## lanthanum dicarbide (LaC2), (001) film, about 13 Å thick, with B for the outermost C
PBE results
work function: 5.5 eV

## niobium disulfide (NbS2), neutral V_Nb in a sheet, 36-atom cell, Nb-rich
PBEsol results
defect formation energy: 6.5 eV

## Ni4GeSi3 (R3)
LDA results
density of states within about 0.4 eV of the Fermi level: 0.395 states/eV per atom

## gamma-gallium selenide, sheet, 4 layers
PET-OMAD-S+D3(BJ) (machine-learned potential) results
cleavage energy: 0.5 J/m2

## Sc2Ge2S5 (P-3m1), sheet, 1 layer
HSE06 results
theoretical band gap: 1.5 eV

## rhombohedral PtKCsCl3Br3 (R3m), (11-20) facet, 7.5 Å film
HSEsol results
theoretical band gap: 3.0 eV

## hexagonal Al3Lu (P6_3/mmc), (0001) facet, 6.9 Å film
PBEsol results
surface energy: 1.3 J/m2

## cubic Fe4LaP12 (Im-3), neutral La_Fe, 34-atom cell, from the pure elements
r2SCAN results
remark: doubtful: it includes the strain energy of another functional's geometry
defect formation energy: 4.8 eV

## trigonal ordered ZnS0.5Se0.5 (P3m1), neutral V_Zn (next to 1 S and 3 Se), 36-atom cell
PBE results
mean outward shift of the defect site's first shell of neighbours: -0.121 Å
largest shift of a host atom: 0.147 Å

## trigonal Ta2Mg4Se9 (P-3c1), neutral V_Mg (site 1 of 2), 30-atom cell
LAK results
remark: doubtful: the moment doesn't fit the electron count, so bands are partly filled on this k-mesh
theoretical widest gap near the Fermi level: 0.938 eV
theoretical gap between filled and empty levels: 0.000 eV

## cubic NiCu3 (Pm-3m), (1 1 1) facet, 6.1 Å film
WC results
density of states within about 0.2 eV of the Fermi level: 0.489 states/eV per atom

## Si2N2O (Cmc21), (010) surface, 8.3 Å film
PBE0@PBE results
electron affinity: 2.6 eV

## orthorhombic Pt3Ge2 (Cmcm), Bi_Ge (7-fold site), 25% Bi
PBEsol results
density of states within about 0.4 eV of the Fermi level: 0.372 states/eV per atom

## wurtzite gallium nitride (P6_3mc), (10-10) facet, 8.4 Å film
HSE06@PBE results
ionization energy: 6.5 eV
expt.: GaN (P63mc): ionisation energy 7.5 eV (p-type; sum of electron affinity and band gap)

## tetragonal WCaPb2O6 (I4/m)
PBEsol results
theoretical band gap: 2.0 eV

## monoclinic ordered Zr0.25Ti0.75O2 (Pm), Ga_Ti (site 1 of 3), 1 in 6
PBE results
net spin moment of the cell: 1 μB
largest spin moment on one atom: 0.212 μB

## orthorhombic WGeSi (Cmcm), (0 0 1) facet, 11.5 Å film
r2SCAN results
work function: 4.3 eV

## trigonal ordered WS1.5Se0.5 (P-3m1), As_Se, 1 in 6
optB86b-vdW results
theoretical widest gap near the Fermi level: 0.646 eV
theoretical gap between filled and empty levels: 0.000 eV

## triclinic titanium tribromide (TiBr3) (P-1), sheet, 1 layer
PBE+D3(BJ) results
net moment: 0.2 μB/atom

## chalcopyrite copper gallium diselenide, (1 1 0) facet, 3.9 Å film
vdW-DF2 results
theoretical band gap: 2.1 eV
expt.: bulk CuGaSe2 (chalcopyrite, I-42d): band gap 1.68 eV (300 K)

## tetragonal TlCsClBr (P4mm), (1 1 0) facet, 6.9 Å film
PBE results
surface energy: 0.1 J/m2

## scheelite-type hafnium germanate, Bi_Ge, 1 in 4
PBE results
net spin moment of the cell: 0.958 μB
largest spin moment on one atom: 0.145 μB

## 3R-MoSSe, sheet, 4 layers
HSE03 results
remark: doubtful: the step to a band edge, which was taken from another method's bands, may not hold here
ionization energy: 3.8 eV

## LiF (Fm-3m), (001) surface, 5.9 Å film
LDA results
theoretical smallest direct gap: 7.242 eV
expt.: bulk LiF (Fm-3m): band gap 13.6 eV (direct)

## monoclinic ordered In0.25Ga0.25Al0.5N (Pm), Hg_Ga, 1 in 4
PBE results
remark: doubtful: it includes the strain energy of another functional's geometry
substitution energy: 4.5 eV

## monoclinic ordered In0.8Ga0.2As0.8Sb0.2 (Cm), neutral Ga_In (site 1 of 4), 30-atom cell
PBE results
theoretical gap between filled and empty levels: 0.000 eV

## orthorhombic Al4Cu (Immm), (1 1 0) facet, 9.0 Å film
PW91 results
density of states within about 0.2 eV of the Fermi level: 0.394 states/eV per atom

## CsCl-type ruthenium aluminide
revTPSS results
volume: 13 Å³/atom
expt.: volume 13.39 Å³/atom (diffraction)

## tetragonal sodium lanthanum oxide (NaLaO2) (I4_1/amd), (1 1 0) facet, 5.1 Å film
CHGNet 0.3.0 (machine-learned potential) results
surface energy: 1.0 J/m2

## cubic MnFe (Pm-3m)
r2SCAN results
volume: 13 Å³/atom

## orthorhombic bismuth(III) selenide (Bi2Se3) (Pnma), (0 1 0) facet, 8.2 Å film
HSE06@PBE results
theoretical band gap: 1.8 eV
expt.: bulk Bi2Se3 (quintuple-layer structure, R-3m): band gap 0.3 eV (ARPES)

## CoPdNi (P3m1), (11-20) surface, 3.9 Å film
PET-OMat-S (machine-learned potential) results
surface energy: 1.9 J/m2